DFT results

crystal  symmetry  system  theory  remark  result  measured
Pt2Ni3  I4/mmm  -  PBEsol+DMFT  -  largest screened d-shell local moment in the paramagnetic phase 0.338 Bohr magnetons; instantaneous d-shell moment (maximum over sites) 1.068 Bohr magnetons; quasiparticle mass enhancement factor m*/mb 1.812  -
Kr  P63/mmc  -  r2SCAN+D3(BJ)  -  electron band mass 0.47 m_e  Kr (solid, Fm-3m): electron mass 0.5 m_e (from Wannier series of methyl iodide impurity, impurity absorption spectra)
BaZnGe2O6  R-3, No. 148  cell parameters taken from SrZnGe2O6  r2SCAN meta-GGA  -  electron band mass 0.39 m_e  -
SrPbH2O2ClBr  P3m1, No. 156  uniaxial strain ∥ [11-20]: +1.6%  MS1  -  orientationally averaged effective hole mass (harmonic average) 1.826 m_e; strain energy per atom 0.561 meV per atom; longitudinal stress in uniaxial tension (+) or compression (−) 0.663 GPa  -
BaSn  P63/mmc  on the lattice of BaBi  HSE06 hybrid DFT  doubtful  density of states within about 0.2 eV of the Fermi energy 0.986 states/eV per atom  -
NbVO4  Pmn21, No. 31  -  DFT (PBEsol)  -  average volume per atom 11.8 Å3/atom  -
MnGeO3  C2/c  spins ferromagnetic  r2SCAN meta-GGA  -  average volume per atom 11.9 Å3/atom  MnGeO3 (Pbca): volume 12.20 Å³/atom (diffraction)
Cu3Sn4GeO8  Pm  at 3 GPa  rev-vdW-DF2  -  density of states within about 0.4 eV of the Fermi energy 0.356 states/eV per atom; spin polarization around the Fermi energy -30.82 %; largest on-site spin moment 0.264 Bohr magnetons  -
4BS (Pb5SO8)  -  under biaxial strain of -1% in the (001) plane  optB88-vdW  -  calculated smallest direct gap 2.471 eV  -
LiNbO3-type ZnTiO3  R3c, No. 161  -  DD-r2SCANH  -  calculated smallest direct gap 4.901 eV  ZnTiO3 (R-3): band gap 3.1 eV
AgCu2Ga5  Cm, No. 8  -  PET-OMat-S (machine-learned potential)  -  lowest zone-center optical phonon frequency (negative if imaginary) 22.18 cm-1  -
C3H20Cl2N2O5Pt  P-1, No. 2  external pressure of 1 GPa  rVV10  -  average volume per atom 8.6 Å3/atom  C3H20Cl2N2O5Pt (P-1) at ambient pressure: volume 9.32 Å³/atom (150 K, diffraction)
SrHg2Ga2  P4/nmm, No. 129  under biaxial strain of +2% in the (110) plane  r2SCAN meta-GGA  -  a-axis lattice constant 4.574 angstrom; c 11.67 angstrom; density 8.555 g/cc; avg. NN distance rNN 2.871 angstrom; minimum distance from Ga to its nearest neighbors 2.681 angstrom; longest Ga–neighbour distance in the first coordination sphere 2.781 angstrom  -
WC-type VC  -  -  r2SCAN meta-GGA  -  C12 156.7 GPa; C13 148.0 GPa; C33 725.5 GPa; C44 121.7 GPa; largest on-site spin moment 0.789 Bohr magnetons; ν_VRH 0.265  VC (cubic, Fm-3m): Poisson's ratio 0.22
Mo2IrGe2  P4/mbm  -  MACE-MPA-0 (machine-learned potential)  -  ΔEf 0.05 eV per atom  -
Mg2SnSiN4  I-4  -4.5% biaxial strain in the (001) plane  MACE-MPA-0+D3(BJ) (machine-learned potential)  -  strain energy per atom 25.77 meV per atom; ⟨σ∥⟩ (tension positive) -7.858 GPa  -